First-principles data

r2SCAN+D3(BJ) run on Ta2WVS8 in Imm2, #44 finished: formation energy = -1.1 eV/atom
GGA-PBEsol run on NbMoAgAl5 in Pmm2, #25 finished: volume = 15 Å³/atom
HSE run on Sr2CuO2I in R-3m, #166, (0001) biaxial strain, ε = -2.4% finished: calculated smallest direct gap = 4.140 eV, energy relative to the unstrained cell = 9.436 meV/atom, mean in-plane stress, positive in tension = -2.633 GPa
HSE run on MgZn2O3 in P3m1, +1.2% uniaxial strain along [11-20] finished: calculated smallest direct gap = 2.782 eV; vs lab value: MgZn2O3 (alloy, P63mc): band gap 3.99 eV (film, optical transmission)
LDA run on HfVSn2S8 in P3m1, no spin finished: density of states within about 0.4 eV of the Fermi level = 0.391 states/eV per atom
HSE06+D3(BJ) run on NiO2 in P63mc finished: elastic constant C33 = 45.20 GPa, elastic constant C44 = 9.85 GPa, Poisson's ratio (Hill average) = 0.235
GGA-PBEsol run on GdI3, sheet finished: hole mass (harmonic mean over directions) = 0.446 m_e, largest spin moment on one atom = 6.932 μB
r²SCAN run on Sb3Se3O in P63/m (remark: doubtful) finished: density of states within about 0.4 eV of the Fermi level = 0.258 states/eV per atom
r²SCAN run on Al5N3PAs in R3m, #160, pressure: 5 GPa finished: density of states within about 0.2 eV of the Fermi level = 0.119 states/eV per atom
GGA-PBEsol run on Ti4CoAg3 in P4/mmm, #123 (remark: doubtful: it relaxed to a cell whose proportions differ from the given one's by over 8%) finished: transverse speed of sound in a polycrystal = 2.090 km/s, elastic Debye temperature = 282.6 K
AM05 run on MgCuZn2Se4 in I-42m, #121, +2% uniaxial deformation along [100] (remark: doubtful: the average over energy may be far from the value at the Fermi level itself, and can even change the other way) finished: density of states within about 0.2 eV of the Fermi level = 0.640 states/eV per atom
HISS run on B19 WIr, +2.25% [001]/[100] shear strain finished: calculated band gap = 0.0 eV